First-principles data

According to BLYP, TiCuAl2 (R3m) has a V/N of 16.0 Å³/atom.

At the DFT (PBEsol) level, beryllium zinc sulfide (BeZn3S4) (P3m1) shows a V/N of 18.0 Å³/atom.

At the DFT (PBEsol) level, cobalt palladium silicide (CoPd3Si8) (Cmmm) shows a V/N of 14.9 Å³/atom.

According to PET-OMat-S (machine-learned potential), palladium silicide (Pd2Si) (P6_3/mmc) has a V/N of 14.4 Å³/atom. In experiments on Pd2Si (P-62m), the volume is 13.94 Å³/atom (diffraction).

According to PBE+D3, S (P3_121) ((0001) in-plane biaxial strain of +1.5%) has a V/N of 27.8 Å³/atom. Measurements on unstrained S (Fddd) find a volume of 25.76 Å³/atom (298 K, diffraction).

According to SevenNet-0 (machine-learned potential), B1 Ga1 Sb2 (P3m1) has a V/N of 23.0 Å³/atom.

At the rev-vdW-DF2 level, SnZnSe2 (R3m) shows a V/N of 27.7 Å³/atom.

According to DFT (PBE), magnesium zinc oxide (MgZn3O4) (P3m1) ((0001) in-plane biaxial strain of +1%) has a V/N of 12.5 Å³/atom.

At the DFT (PBE) level, Nb1 Se2 Sn1 Te2 (P2/m) shows a V/N of 29.2 Å³/atom.

According to DFT-LDA, molybdenum phosphide (MoP) (Pnma) has a V/N of 14.0 Å³/atom. Measurements on MoP (P-6m2) find a volume of 14.35 Å³/atom (diffraction).

According to CHGNet 0.3.0 (machine-learned potential), magnesium cadmium sulfide (MgCdS2) (P3m1) (uniaxial [11-20] strain of -2%) has a V/N of 24.6 Å³/atom.

At the DFT-LDA level, AuAg3 intermetallic (Cmmm) shows a V/N of 16.2 Å³/atom.

According to DFT (PBE), vanadium niobium nitride (VNbN2) (P-6m2) ((11-20) in-plane biaxial strain of +2%) has a V/N of 10.0 Å³/atom.

According to PET-OMat-S (machine-learned potential), ruthenium nickel germanide (RuNiGe2) (P2_1) ((010) in-plane biaxial strain of -1.6%) has a V/N of 13.6 Å³/atom.

According to DFT (PBE), hafnium niobium carbide (Hf5NbC6) (C2/m) ((001) in-plane biaxial strain of -1.2%) has a V/N of 12.1 Å³/atom.

According to r2SCAN meta-GGA, As5 In8 P3 (Pm) ((001) in-plane biaxial strain of +1%) has a V/N of 27.8 Å³/atom.

According to DFT (PBE), As1 Ga4 P3 (Amm2) (3 GPa) has a V/N of 20.7 Å³/atom.

According to PET-OMAD-S (machine-learned potential), hafnium titanium nitride (HfTiN) (Cmmm) (uniaxial [010] strain of -3%) has a V/N of 13.3 Å³/atom.

According to PET-OMat-S (machine-learned potential), Ge4Si (C2/m) (-1.6% biaxial strain in the (100) plane) has a V/N of 22.5 Å³/atom.

At the PET-MAD-S 1.6 (machine-learned potential) level, B2 MgSc (uniaxial [110] strain of -1%) shows a V/N of 23.2 Å³/atom.

At the PET-OMAD-S (machine-learned potential) level, wurtzite InAs (P63mc) (-3% biaxial strain in the (0001) plane) shows a V/N of 27.1 Å³/atom. When unstrained InAs (F-43m) is measured, the volume is 27.79 Å³/atom (diffraction).

At the r2SCAN meta-GGA level, B2 TiRu (Pm-3m) (4.5 GPa) shows a V/N of 14.2 Å³/atom. In the lab, TiRu (Pm-3m) at ambient pressure shows a volume of 14.42 Å³/atom (diffraction).

At the LAK level, indium aluminum oxide (InAlO3) (P6_3/mmc) ((0001) in-plane biaxial strain of -1.5%) shows a V/N of 10.9 Å³/atom.

According to MACE-MPA-0 (machine-learned potential), Cd1 Li1 O4 P1 (I-4) ((110) in-plane biaxial strain of -1.6%) has a V/N of 13.6 Å³/atom. As measured, unstrained Cd1 Li1 O4 P1 (Pna21) has a volume of 11.54 Å³/atom (diffraction).